{"formula": "CuIn₂GeO₆", "sg": "Pnma, orthorhombic", "xc": "DFT-r2SCAN", "computed Eg [eV]": 1.35}
{"formula": "Na2BaMgI6", "sg": "R3", "xc": "the RPA on formation and cohesion (on r2SCAN's orbitals)", "ACFDT-RPA formation energy [eV/atom]": -1.57, "RPA cohesive energy [eV/atom]": 2.79}
{"formula": "Fe₂OsAl", "sg": "P4₂/mmc, tetragonal", "xc": "DFT-r2SCAN", "crystal density [g/cm³]": 10.56, "signed distance to the hull of all other phases (positive above) [meV/atom]": 51, "E_coh per atom [eV/atom]": 5.45, "total DOS at the Fermi energy [per eV per atom]": 0.45}
{"formula": "Ba2Zn3Se5", "sg": "Cmcm", "xc": "DFT-r2SCAN", "formation enthalpy [eV/atom]": -1.34}
{"formula": "InNbWN4", "sg": "P-1", "xc": "DFT-r2SCAN", "cell volume per atom [Å³/atom]": 13.3}
{"formula": "SrHgSb₂O₇", "sg": "Imma, orthorhombic", "xc": "DFT-HSE06", "computed Eg^dir [eV]": 2.31, "crystal density [g/cm³]": 7.43, "signed distance to the hull of all other phases (positive above) [meV/atom]": 26}
{"formula": "RhPdZn₂", "sg": "P4/mmm, tetragonal", "xc": "DFT-r2SCAN", "crystal density [g/cm³]": 10.43, "signed distance to the hull of all other phases (positive above) [meV/atom]": -14, "E_coh per atom [eV/atom]": 3.68, "total DOS at the Fermi energy [per eV per atom]": 0.22}
{"formula": "AgFeSeO₄", "sg": "Imma, orthorhombic", "xc": "r2SCAN+U+rVV10", "maximum local magnetic moment [μB]": 3.92, "magnetic polarization J [T]": 0.00, "energy of the lowest non-ferromagnetic order relative to the ferromagnetic state [meV per magnetic atom]": -25}
{"formula": "GdZrO₄", "sg": "P1̄, triclinic", "xc": "DFT-r2SCAN", "remark": "the magnetic order is undecided", "net magnetization [μB/atom]": 0.19}
{"formula": "Zn₃MoO₆", "sg": "P1, triclinic", "xc": "DFT-r2SCAN", "crystal density [g/cm³]": 5.52, "signed distance to the hull of all other phases (positive above) [meV/atom]": 53, "E_coh per atom [eV/atom]": 4.50}
{"formula": "MgCoAl", "sg": "Imma, orthorhombic", "xc": "DFT-PBEsol", "remark": "the magnetic order is undecided", "net magnetization [μB/atom]": 0.00}
{"formula": "Ni₃Pd₁₃Te₂", "sg": "C2/m, monoclinic", "xc": "DFT-r2SCAN", "formation enthalpy [eV/atom]": -0.11}
{"formula": "MnPoO₃", "sg": "Pnma, orthorhombic", "xc": "r2SCAN+U", "bulk modulus B [GPa]": 106}
{"formula": "FrFe₂Cl₇", "sg": "Aea2, orthorhombic", "xc": "r2SCAN+U", "formation enthalpy [eV/atom]": -1.31}
{"formula": "Cs₆MgSc₄TiS₁₂", "sg": "P2/m, monoclinic", "xc": "DFT-HSE06", "net magnetization [μB/atom]": 0.00}
{"formula": "La₃GaP₄", "sg": "Pmc2₁, orthorhombic", "xc": "r2SCAN+rVV10", "net magnetization [μB/atom]": 0.00}
{"formula": "Li₂Ba₂Mn₆P₄OSe₂", "sg": "I4/mmm, tetragonal", "xc": "DFT-r2SCAN", "net magnetization [μB/atom]": 0.00}
{"formula": "InTe₂", "sg": "Pmma, orthorhombic", "xc": "r2SCAN+rVV10", "cell volume per atom [Å³/atom]": 35.8}
{"formula": "RuSnSi₂As₅", "sg": "Pbca, orthorhombic", "xc": "r2SCAN+rVV10", "cell volume per atom [Å³/atom]": 21.0}
{"formula": "VFe", "sg": "I4/mcm, tetragonal", "xc": "DFT-PBEsol", "maximum local magnetic moment [μB]": 1.19, "magnetic polarization J [T]": 0.18, "absolute value of the spin polarization at EF [%]": 25, "energy of the lowest non-ferromagnetic order relative to the ferromagnetic state [meV per magnetic atom]": 25, "observed": "VFe (CsCl type, ordered, Pm-3m): ordered moment = 1.14 μB (for Fe, approximate, derived from sublattice moments of 80% ordered sample); VFe (CuZn type, Pm-3m): saturation moment per atom = 0.49 μB (0 K, ordered state)"}
{"formula": "SrCaSc₂O₅", "sg": "P2₁2₁2₁, orthorhombic", "xc": "DFT-r2SCAN", "crystal density [g/cm³]": 3.85, "signed distance to the hull of all other phases (positive above) [meV/atom]": 77, "E_coh per atom [eV/atom]": 6.38}
{"formula": "LuScO3", "sg": "P63cm", "xc": "DFT-r2SCAN", "bulk modulus B [GPa]": 168}
{"formula": "AlSi₃", "sg": "Imma, orthorhombic", "xc": "DFT-r2SCAN", "formation enthalpy [eV/atom]": 0.06}
{"formula": "HfSb", "sg": "P2₁3, cubic", "xc": "DFT-r2SCAN", "shear modulus of elasticity [GPa]": 59, "Young's modulus of elasticity [GPa]": 153}
{"formula": "PbI2", "sg": "Fm-3m", "xc": "DFT-r2SCAN", "cell volume per atom [Å³/atom]": 41.5, "observed": "PbI2 (R-3m): volume = 41.84 Å³/atom (diffraction)"}
{"formula": "La₂MgNiO₅", "sg": "P2₁/m, monoclinic", "xc": "r2SCAN+U", "net magnetization [μB/atom]": 0.00}
{"formula": "Gd2Zn2O5", "sg": "Pca21", "xc": "DFT-r2SCAN", "cell volume per atom [Å³/atom]": 13.4}
{"formula": "SiO₂ (silica)", "sg": "I4̄2d, tetragonal", "xc": "PBE0", "cell volume per atom [Å³/atom]": 11.1, "observed": "SiO2 (P3221): volume = 12.54 Å³/atom (diffraction)"}
{"formula": "SiAs₂Se₅", "sg": "P2₁/c, monoclinic", "xc": "DFT-r2SCAN", "net magnetization [μB/atom]": 0.00}
{"formula": "CrVO₄ (chromium vanadate)", "sg": "P2/c, monoclinic", "xc": "r2SCAN+U", "cell volume per atom [Å³/atom]": 9.6, "observed": "CrVO4 (Cmcm): volume = 11.38 Å³/atom (diffraction)"}
{"formula": "Li11CoGa4", "sg": "P-43m", "xc": "DFT-r2SCAN", "remark": "the magnetic order is undecided", "maximum local magnetic moment [μB]": 1.68, "magnetic polarization J [T]": 0.09, "absolute value of the spin polarization at EF [%]": 13}
{"formula": "CoPd₃", "sg": "P6̄m2, hexagonal", "case": "double counting: fixed, bands: pbesol, kelvin: 600", "xc": "PBEsol+DMFT at 600 K with a fixed double counting", "DMFT magnetic-ion character of the band-edge states (lesser of the two edge values, 0 if there is no gap or a broad band defines it) [%]": 0.00, "DMFT lasting moment m averaged over the Co sites [μB]": 1.87}